{"compound": "HfSnTe2Se2", "space_group": "C2", "method": "PW91", "volume [Å³ per atom]": 37.8}
{"compound": "HfPtS4", "space_group": "P2/m", "method": "PET-OMat-S+D3(BJ) (machine-learned potential)", "remark": "without LO-TO splitting", "highest zone-center phonon [cm⁻¹]": 344}
{"compound": "Pb₂In₂Se₅", "space_group": "P3̄m1", "system": "in the Pb₂Bi₂Se₅ lattice", "method": "LDA", "remark": "doubtful: the gap is so narrow that the bands may be crossed or inverted", "computed smallest direct gap [eV]": 0.106}
{"compound": "CrHfN₂", "space_group": "P4/mmm", "method": "PBE", "elastic constant C12 [GPa]": 145.6, "elastic constant C13 [GPa]": 96.94, "elastic constant C33 [GPa]": 538.4, "elastic constant C44 [GPa]": 124.0, "largest spin moment on one atom [μB]": 2.741, "Poisson's ratio (Hill average)": 0.227}
{"compound": "SnSSe", "system": "2D slab, in-plane strain: +6%, biaxial", "method": "PBE", "remark": "doubtful", "ionization energy [eV]": 6.48}
{"compound": "MgSnS₂", "system": "2D slab, +1% uniaxial strain along the shortest lattice vector", "method": "PBE+rVV10L", "computed band gap [eV]": 1.51}
{"compound": "aluminum nitride", "space_group": "Fm3̄m", "method": "SevenNet-l3i5 (machine-learned potential)", "bulk modulus [GPa]": 269, "expt.": "bulk modulus 221 GPa (rocksalt)"}
{"compound": "ordered W₀.₅Mo₀.₅O₃", "space_group": "P4/n", "system": "ε_biax = -1.2% in the (001) plane", "method": "PBEsol", "strain normal to the (001) plane [%]": 0.491}
{"compound": "Cs₂PbSnI₆", "space_group": "P4/m", "system": "-3.6% equibiaxial strain in (001), other strain components zero", "method": "PBE", "computed band gap [eV]": 0.43, "expt.": "Cs2PbSnI6 (alloy, Pnma): band gap 1.35 eV (film, optical absorption onset)"}
{"compound": "GeSnSi4N8", "space_group": "P1", "method": "vdW-DF-C09", "electron effective mass [electron masses]": 0.38}
{"compound": "Pb3HfTi2O9", "space_group": "P4/mmm", "method": "PBE0", "computed band gap [eV]": 3.57}
{"compound": "Zn2HfSnO6", "space_group": "P21/c", "system": "+1.5% biaxial strain in the (010) plane", "method": "PBEsol", "volume [Å³ per atom]": 11.3}